Simulation summary

- Ba3HfSn2O9 [P4/mmm]: PW91 (remark: doubtful: it includes the strain energy of another functional's geometry) energy of formation -2.63 eV/atom
- In$_2$BP$_2$As [Imm2]: PBE+D3(BJ) calculated band gap 0.30 eV
- rhombohedral perovskite cesium tribromogermanate, +1.5% shear strain between [0001] and [11-20]: DFT-LDA (remark: doubtful: the result may have an error that comes from the set-up or the analysis) mean electron mass 0.12 m_e
- ZrBr2 [Fm-3m]: PET-MAD-S 1.6 (machine-learned potential) volume 25.0 Å³/atom
- germanium(IV) oxide (GeO$_2$) [I4$_1$/amd]: r2SCAN meta-GGA (remark: doubtful: it includes the strain energy of another functional's geometry) energy of formation -1.73 eV/atom; vs lab value: GeO2 (phase not stated): formation enthalpy = -580 kJ/mol (298 K)
- HfSn$_2$SiO$_8$ [Pmmm], -1% biaxial strain in the (001) plane: r2SCAN meta-GGA hole mass (harmonic mean over directions) 2.065 m_e, energy relative to the unstrained cell 4.977 meV/atom, mean in-plane stress, positive in tension -6.775 GPa
- YCo$_4$B [P6/mmm]: DFT (PBEsol) volume 11.9 Å³/atom; vs lab value: volume = 12.54 Å³/atom (diffraction)
- W$_3$GaN [Pm$\bar{3}$m]: PET-OMat-S (machine-learned potential) energy of formation 0.12 eV/atom